Simulation summary

Task: estimate the PBE result for the (111) surface plane of diamond cubic Si (space group Fd-3m) (18.9 Å film, hydrogen-capped).
Answer: film thickness t between the outermost non-hydrogen atom centers 16.51 angstrom and minimum pair distance r_min (H atoms omitted) 2.359 angstrom

Task: estimate the PBE result for orthorhombic perovskite ZrBaS3.
Answer: length of lattice vector a 7.158 angstrom, lattice parameter b 10.04 angstrom, lattice constant c 7.038 angstrom, calculated density 4.264 g/cm³, average nearest-neighbor distance 2.677 angstrom and shortest interatomic distance 2.550 angstrom
In the lab, it shows a = 7.064, b = 9.984, c = 7.022 Å (powder X-ray diffraction, on the paper's own axes).